Computed values

r2SCAN meta-GGA predicts that rhombohedral LaYScAlO6 in R3 (under uniaxial strain of -1.5% in the [11-20] direction) has a volume per atom of 12.3 A^3/atom.

HSE06 hybrid DFT predicts that tetragonal BaCaPb in P4/nmm has a volume per atom of 40.1 A^3/atom.

HSE06+D3 gives CO2-III in Cmce (under biaxial strain of +0.75% in the (010) plane) a volume per atom of 15.3 A^3/atom. Measurements on unstrained CO2 (Pa-3) find a volume of 14.82 Å³/atom (150 K, diffraction).

PET-MAD-S 1.6 (machine-learned potential) predicts that orthorhombic YRuIr in Imma (under biaxial strain of -1.2% in the (001) plane) has a volume per atom of 17.7 A^3/atom.

SG4 predicts that trigonal Ta3CoNi2Si3 in P3m1 has a volume per atom of 14.9 A^3/atom.

r2SCAN meta-GGA gives monoclinic NiVO4 in P2/c (P = 6 GPa) a volume per atom of 9.0 A^3/atom.

SevenNet-0 (machine-learned potential) gives hexagonal Hf4CdC2As in P-6m2 a volume per atom of 17.0 A^3/atom.

r2SCAN meta-GGA gives trigonal LiAcFeH6 in P3m1 (under uniaxial strain of -0.5% in the [0001] direction) a volume per atom of 9.9 A^3/atom.

r2SCAN meta-GGA predicts that tetragonal Sb2InSn in P4/mmm (under biaxial strain of -1% in the (001) plane) has a volume per atom of 28.0 A^3/atom.

HSE06 hybrid DFT predicts that monoclinic Li2BaGeSTeSe2 in Cm has a volume per atom of 26.6 A^3/atom.

HSE06+D3(BJ) gives tetragonal S in P42/mnm (remark: doubtful: differences from other cells or methods may come from unequal k-meshes, smearings or other settings) a volume per atom of 21.2 A^3/atom. Experimentally, S (Fddd) has a volume of 26.15 Å³/atom (293 K, diffraction).

PET-OMat-S (machine-learned potential) gives cubic LiLuNiSi in F-43m a volume per atom of 14.3 A^3/atom.

HSE06 hybrid DFT gives Ni2In-type SrF2 a volume per atom of 14.4 A^3/atom. In experiments on SrF2 (Fm-3m), the volume is 16.26 Å³/atom (diffraction).

DFT (PBEsol) gives monoclinic AuPTe in Cm (under uniaxial strain of -2.4% in the [010] direction) a volume per atom of 21.6 A^3/atom.

MACE-MPA-0 (machine-learned potential) predicts that trigonal Ca3Sc3Si2TaO14 in P321 has a volume per atom of 13.4 A^3/atom.

DFT-LDA predicts that tetragonal Co2B in I4/mcm (under biaxial strain of +2.4% in the (001) plane) has a volume per atom of 8.3 A^3/atom. As measured, unstrained Co2B (I4/mcm) has a volume of 8.85 Å³/atom (diffraction).

r2SCAN meta-GGA gives tetragonal BaLa2MnS5 in I4/mcm (ISPIN = 1) a volume per atom of 23.6 A^3/atom. When BaLa2MnS5 (I4/mcm) is measured, the volume is 24.61 Å³/atom (diffraction).

HSE06+D3 gives rhombohedral As2O3 in R3m a volume per atom of 18.5 A^3/atom. In experiments on As2O3 (P21/c), the volume is 15.74 Å³/atom (diffraction).

DFT (PBEsol) gives monoclinic NiAu2 in C2/m (P = 16 GPa) a volume per atom of 13.8 A^3/atom.

DFT (PBE) gives orthorhombic La6Cr6P17 in Fmm2 a volume per atom of 19.8 A^3/atom.

DFT (PBEsol) predicts that tetragonal Mg2CuAlSe4 in I-42m has a volume per atom of 23.7 A^3/atom.

r2SCAN meta-GGA gives triclinic Ba2Cu2Cd2Te5 in P1 (P = 0.5 GPa) a volume per atom of 31.4 A^3/atom.

GAM predicts that Eu2H3Cl in P-3m1 (+2.4% biaxial strain in the (0001) plane) has a volume per atom of 18.2 A^3/atom.

CHGNet 0.3.0 (machine-learned potential) gives rhombohedral MgCoNi3O8 in R-3m a volume per atom of 10.7 A^3/atom.